Calculated properties

Task: estimate the r2SCAN result for LiBiI4 in Imma (+0.5% biaxial strain in the (001) plane).
Answer: lattice parameter a 8.674 Å, b-axis lattice constant 8.891 Å, lattice parameter c 12.26 Å, density 5.083 g/cc, avg. NN distance r_NN 3.047 Å and minimum first-shell coordination distance d_min of Bi 3.064 Å

Q: What does PBE+D3(BJ) give for TaWMo2Se8 in Pmm2?
A: The lattice parameter a is 3.318 Å, the b-axis lattice constant is 12.62 Å, the lattice parameter c is 5.754 Å, the density is 8.189 g/cc, the avg. NN distance r_NN is 2.541 Å and the minimum first-shell coordination distance d_min of W is 2.536 Å.

As measured, CdO (Fm-3m) at ambient pressure has a density of 8.238 g/cm³. As measured, CdO (rock salt, Fm-3m) at ambient pressure has a = 4.695 Å (X-ray diffraction).
Q: What does PBEsol give for cadmium monoxide in Fm3̄m, cubic (under 3 GPa pressure)?
A: The lattice parameter a is 4.656 Å, the density is 8.450 g/cc, the avg. NN distance r_NN is 2.328 Å, the minimum first-shell coordination distance d_min of Cd is 2.328 Å, the longest center-to-vertex distance in the Cd coordination polyhedron is 2.328 Å and the volume change is -1.927 %.

Q: What does r2SCAN give for ordered Ta₀.₂Nb₀.₈N in Amm2, orthorhombic (+1.5% biaxial strain parallel to (001))?
A: The lattice parameter a is 2.922 Å, the b-axis lattice constant is 2.995 Å, the lattice parameter c is 25.34 Å, the density is 9.322 g/cc, the avg. NN distance r_NN is 2.235 Å and the minimum first-shell coordination distance d_min of N is 2.214 Å.

Task: estimate the rVV10 result for Ge2 S3 Sc2 Se2 in P3m1, trigonal (+1% biaxial strain parallel to (0001)).
Answer: lattice parameter a 3.913 Å, lattice parameter c 15.51 Å, density 3.950 g/cc, avg. NN distance r_NN 2.688 Å, minimum first-shell coordination distance d_min of Ge 2.750 Å and longest center-to-vertex distance in the Ge coordination polyhedron 2.845 Å

Task: estimate the PBE+U result for ScBiFe2O6 in R3.
Answer: lattice parameter a 5.428 Å and lattice parameter c 14.10 Å

Task: estimate the PBE result for As1 In3 N1 P1 in P3m1, trigonal.
Answer: lattice parameter a 4.042 Å, lattice parameter c 10.06 Å, density 5.417 g/cc, avg. NN distance r_NN 2.397 Å, minimum first-shell coordination distance d_min of N 2.174 Å and longest center-to-vertex distance in the N coordination polyhedron 2.398 Å

Q: What does PBEsol give for Ga1 In1 O3 in C2/m, monoclinic?
A: The lattice parameter a is 11.23 Å, the b-axis lattice constant is 3.147 Å, the lattice parameter c is 6.745 Å, the density is 6.687 g/cc, the avg. NN distance r_NN is 1.971 Å and the lattice parameter β (conventional cell) is 104.4 degrees.

Measurements on ZnSb (orthorhombic ZnSb, Pbca) find a = 6.162 Å (single crystal, 9 K, single-crystal XRD, on the paper's own axes). Measurements on ZnSb (orthorhombic, Pbca) at ambient pressure find a density of 6.33 g/cm³ (298 K).
Task: estimate the PBEsol result for orthorhombic zinc monoantimonide in Pbca, orthorhombic (under 2 GPa pressure).
Answer: lattice parameter a 6.082 Å, b-axis lattice constant 7.608 Å, lattice parameter c 7.968 Å, density 6.743 g/cc, avg. NN distance r_NN 2.610 Å and minimum first-shell coordination distance d_min of Sb 2.610 Å

Task: estimate the PBEsol result for GeSi2N4 in Pm (-3% uniaxial strain along [010]).
Answer: lattice parameter a 7.788 Å, b-axis lattice constant 2.877 Å, lattice parameter c 7.811 Å, density 4.037 g/cc, avg. NN distance r_NN 1.739 Å and minimum first-shell coordination distance d_min of Si 1.719 Å

Task: estimate the LDA result for Cd6 S3 Se1 Te2 in P3m1, trigonal (+3% biaxial strain parallel to (112̄0)).
Answer: lattice parameter a 4.321 Å, lattice parameter c 21.57 Å, density 5.430 g/cc, avg. NN distance r_NN 2.588 Å, minimum first-shell coordination distance d_min of Se 2.624 Å and longest center-to-vertex distance in the Se coordination polyhedron 2.640 Å

Q: What does LDA give for Mn2 Mo1 O7 Sn1 in Cm, monoclinic (+1% biaxial strain parallel to (001))?
A: The lattice parameter a is 6.748 Å, the b-axis lattice constant is 8.637 Å, the lattice parameter c is 5.261 Å, the density is 4.886 g/cc, the avg. NN distance r_NN is 1.884 Å and the minimum first-shell coordination distance d_min of Sn is 1.954 Å.

In the lab, Ag (Fm-3m) shows a = 4.09 Å (fcc, 300 K, derived from recommended density) and a density of 10.5 g/cm³ (bulk).
Q: What does PBEsol give for Ag in Fm-3m?
A: The lattice parameter a is 4.053 Å, the density is 10.76 g/cc and the avg. NN distance r_NN is 2.866 Å.

Task: estimate the PBEsol result for C1 In1 Sc1 Ta1 in P6₃mc, hexagonal.
Answer: lattice parameter a 3.206 Å, lattice parameter c 14.61 Å, density 9.007 g/cc, avg. NN distance r_NN 2.403 Å, minimum first-shell coordination distance d_min of C 2.163 Å and longest center-to-vertex distance in the C coordination polyhedron 2.251 Å

Task: estimate the PBE result for Co1 F4 Ni1 in Cmmm, orthorhombic.
Answer: lattice parameter a 6.687 Å, b-axis lattice constant 6.693 Å, lattice parameter c 3.149 Å, density 4.562 g/cc, avg. NN distance r_NN 2.028 Å and minimum first-shell coordination distance d_min of Ni 2.021 Å

When unstrained TiN (NaCl (B1) type, Fm-3m) is measured, the density is 5.398 g/cm³ (298 K, theoretical density). When unstrained TiN (NaCl type (B1), Fm-3m) is measured, a = 4.225 Å.
Task: estimate the PBEsol result for delta-titanium(III) nitride (+1.6% biaxial strain parallel to (111)).
Answer: lattice parameter a 4.236 Å, density 5.410 g/cc, avg. NN distance r_NN 2.118 Å, minimum first-shell coordination distance d_min of Ti 2.118 Å, longest center-to-vertex distance in the Ti coordination polyhedron 2.118 Å and lattice strain perpendicular to the (111) planes -1.107 %

Task: estimate the PBE+D3(BJ) result for Se4 Sn1 Ta1 in P2/m, monoclinic (+4.5% [001] uniaxial strain).
Answer: lattice parameter a 5.796 Å, b-axis lattice constant 3.602 Å, lattice parameter c 7.078 Å, density 6.921 g/cc, avg. NN distance r_NN 2.631 Å and minimum first-shell coordination distance d_min of Se 2.601 Å

Task: estimate the LDA result for ordered AlAs₀.₅Sb₀.₅ in P3m1, trigonal (-1% [11̄00] uniaxial strain).
Answer: lattice parameter a 4.123 Å, lattice parameter c 13.71 Å, density 4.096 g/cc, avg. NN distance r_NN 2.512 Å, minimum first-shell coordination distance d_min of As 2.456 Å and longest center-to-vertex distance in the As coordination polyhedron 2.507 Å

Q: What does PBEsol give for O6 Sn1 Sr2 Ti1 in I4/m, tetragonal (-1.6% [001] uniaxial strain)?
A: The lattice parameter a is 5.613 Å, the lattice parameter c is 7.901 Å, the density is 5.842 g/cc, the avg. NN distance r_NN is 2.082 Å, the minimum first-shell coordination distance d_min of Sn is 2.026 Å and the longest center-to-vertex distance in the Sn coordination polyhedron is 2.058 Å.

Q: What does PBE give for ordered Al₀.₇₅Ga₀.₂₅As in P4̄3m, cubic (+1.5% biaxial strain parallel to (111))?
A: The lattice parameter a is 5.788 Å, the density is 3.859 g/cc, the avg. NN distance r_NN is 2.489 Å, the minimum first-shell coordination distance d_min of Ga is 2.502 Å, the longest center-to-vertex distance in the Ga coordination polyhedron is 2.525 Å and the lattice strain perpendicular to the (111) planes is -0.708 %.

Task: estimate the PBEsol result for O5 Sn1 W1 in Amm2, orthorhombic (-2% biaxial strain parallel to (010)).
Answer: lattice parameter a 3.732 Å, b-axis lattice constant 3.841 Å, lattice parameter c 13.28 Å, density 6.673 g/cc, avg. NN distance r_NN 1.881 Å and minimum first-shell coordination distance d_min of O 1.761 Å

As measured, Hf3N4 (I-43d) has a = 6.701 Å (Th3P4 type) and a density of 13.06 g/cm³ (cubic (c-Hf3N4)).
Q: What does PBEsol give for c-trihafnium tetranitride?
A: The lattice parameter a is 6.631 Å, the density is 13.48 g/cc and the avg. NN distance r_NN is 2.202 Å.

Task: estimate the PBE+U result for Cs1 F7 K2 V1 in P4/mbm, tetragonal.
Answer: lattice parameter a 8.288 Å and lattice parameter c 5.831 Å

Experimentally, unstrained AlAsO4 (trigonal, P3121) has a density of 3.36 g/cm³ (293 K, X-ray density).
Q: What does PBEsol give for aluminum orthoarsenate in I4̄, tetragonal (-2% [001] uniaxial strain)?
A: The lattice parameter a is 5.161 Å, the lattice parameter c is 7.413 Å, the density is 2.791 g/cc, the avg. NN distance r_NN is 1.706 Å, the minimum first-shell coordination distance d_min of As is 1.696 Å and the longest center-to-vertex distance in the As coordination polyhedron is 1.696 Å.